Computed values

Crystal, Space group, Case, experiment, Method, Remark, Volume [Å^3/atom]
Au₂In₄LuY, Amm2, -, -, HSE06, -, 22.7
PtCo2Ge4, R-3m, -, -, HSE06, -, 14.7
VPSe, Immm, -, -, PET-OMat-S (machine-learned potential), -, 15.3
O₈Ta₃, Pmma, [010] axis strained uniaxially by -1.5%, unstrained O8Ta3 (Pmma): volume 13.02 Å³/atom (diffraction), HSEsol, -, 13.0
Fe6NO, R-3, -, -, r2SCAN, doubtful, 10.9
AlAu₅, P4/mmm, -, -, HSE06, doubtful: it relaxed to a cell whose proportions differ from the given one's by over 8%, 17.1
AlCu₂Rh₂Ti₃, Pmm2, (001) plane strained biaxially by +0.8%, -, PBEsol, -, 14.4
In₂O₇Ti₂, C2/m, -, -, PBEsol+U, -, 14.0
AlCo₃Y₂, R3̄m, -, -, N12, -, 15.5
Cd₂InLiSe₄, I4̄2m, (001) plane strained biaxially by +1.5%, -, PBEsol, -, 27.3
PbGe3O8, C2/m, -, -, PBEsol, -, 10.5
BaPt₄Sr₃Te₄, C2/m, [010] axis strained uniaxially by -1%, -, HISS, -, 26.9